Al<sub>5</sub>PAs<sub>4</sub> in Imm2, no. 44, using the Ga<sub>5</sub>PAs<sub>4</sub> cell parameters / r2SCAN / mean nearest-neighbour distance: 2.418 Å / average distance from the Al site to its 4 nearest neighbors: 2.435 Å
LuScCu<sub>2</sub>O<sub>2</sub>Se<sub>2</sub> in P4mm, no. 99, -3% strain applied along the [110] axis / r2SCAN / lattice constant a: 3.713 Å / lattice constant c: 8.810 Å / calculated density: 7.348 g/cm³ / mean nearest-neighbour distance: 2.307 Å / shortest O–neighbor distance in the first coordination shell: 2.096 Å / d<sub>max</sub> from O to its first coordination shell: 2.189 Å
rhombohedral Lu<sub>6</sub>MoO<sub>12</sub> / HSE06+BSE (remark: doubtful) / exciton binding energy (lowest direct state): 0.919 eV / energy of the first bright exciton: 3.123 eV / n(589 nm) with excitonic effects: 2.189
intermetallic ZnPd<sub>3</sub> in P6<sub>3</sub>/mmc, no. 194 / PBEsol / calculated band-gap energy: 0.00 eV
platinum indium antimonide Pt<sub>6</sub>InSb in P4/mmm, no. 123 / PET-OMat-S (machine-learned potential) / K<sub>0</sub>: 185 GPa
intermetallic ReWCr<sub>10</sub> in P-1, no. 2, (001) in-plane biaxial strain of +2% / r2SCAN (remark: doubtful) / total energy per atom referenced to zero strain: 15.16 meV atom⁻¹
CBr3F3Ge in C2/m, at 4 GPa / r2SCAN+rVV10 (remark: doubtful) / hole eff. mass (directional harmonic avg.): 2.028 m_e
BaMg<sub>2</sub>AsBi in Cm, no. 8, Cm-ordered, unlike-pair fraction 61% / HSE06 / calculated density: 5.133 g/cm³ / mean nearest-neighbour distance: 2.888 Å / lattice constant a: 8.091 Å / lattice parameter b: 14.05 Å / lattice constant c: 8.021 Å / β (conventional cell): 90.06 degrees
Cu<sub>2</sub>HgSnS<sub>3</sub>Te in Cm, no. 8 / PET-OMat-S (machine-learned potential) / V/N: 24.0 A^3/atom
intermetallic RuPt<sub>6</sub>Ag<sub>3</sub> in P3m1, no. 156 / r2SCAN / near-Fermi-level density of states (DOS, window half-width ≈ 0.2 eV): 0.898 states/eV per atom
alpha-Mg<sub>2</sub>C<sub>3</sub>, (001) in-plane biaxial strain of +2% / PET-OMat-S (machine-learned potential) / V/N: 13.2 A^3/atom
LaClAt2 in R3m / HSE06+D3 / calculated band-gap energy: 2.86 eV
C6H9NO4S in P21/c / HSEsol / calculated band-gap energy: 4.83 eV
Dy2CuGa in P4/mmm, -2.25% uniaxial strain along [001], other dimensions held / HSE06 (remark: not the ground state) / calculated band-gap energy: 0.00 eV
manganese iridium oxide MnIr<sub>3</sub>O<sub>8</sub> in R-3m, no. 166, -1% strain applied along the [11-20] axis / PBEsol+DMFT / largest persistent d-electron local moment in the paramagnet: 3.109 μB / maximum equal-time d-shell moment: 3.295 μB
pyrite-type NiF<sub>2</sub>, collinear uudd ordering / DD-RSH-CAM / magnetic moment: 0.00 μ_B/atom
NbMo<sub>3</sub>Se<sub>5</sub>Te<sub>3</sub> in P3m1, no. 156 / HSE06+D3(BJ) / near-Fermi-level density of states (DOS, window half-width ≈ 0.4 eV): 0.089 states/eV per atom / spin polarisation near the Fermi level: -32.68 % / maximum site-projected spin moment: 0.581 μB
SnGe<sub>2</sub>Si<sub>5</sub> in Pmm2, no. 25 / HSE06 / calculated band-gap energy: 0.87 eV
beta-InSe in P6<sub>3</sub>/mmc, no. 194, +3.38% shear deformation between [11-20] and [1-100] / GLLB-SC / calculated lowest direct band-gap energy E<sub>dir</sub>: 1.158 eV [measured: unstrained InSe (P63/mmc): band gap = 1.34 eV (12 K, photoluminescence)]
intermetallic RhNi<sub>2</sub>Cu<sub>2</sub>Al<sub>5</sub> in P4mm, no. 99 / r2SCAN / V/N: 12.5 A^3/atom
mercury beryllium phosphide HgBeP in P6<sub>3</sub>/mmc, no. 194 / PBEsol / V/N: 16.8 A^3/atom
intermetallic Hf<sub>4</sub>FeCu<sub>3</sub> in P4/mmm, no. 123 / SevenNet-0 (machine-learned potential) / Voigt–Reuss–Hill shear modulus: 25.09 GPa / VRH Young's modulus: 70.60 GPa / elastic tensor component C<sub>11</sub>: 158.6 GPa / elastic tensor component C<sub>12</sub>: 121.5 GPa / elastic tensor component C<sub>13</sub>: 112.5 GPa / elastic tensor component C<sub>33</sub>: 137.8 GPa
CoGeF4 in C2/c, at 3 GPa / r2SCAN+rVV10 / magnetic moment: 0.50 μ_B/atom
ZnBe<sub>4</sub>S<sub>2</sub>Se<sub>3</sub> in I-4m2, no. 119 / HSE06 / calculated lowest direct band-gap energy E<sub>dir</sub>: 3.818 eV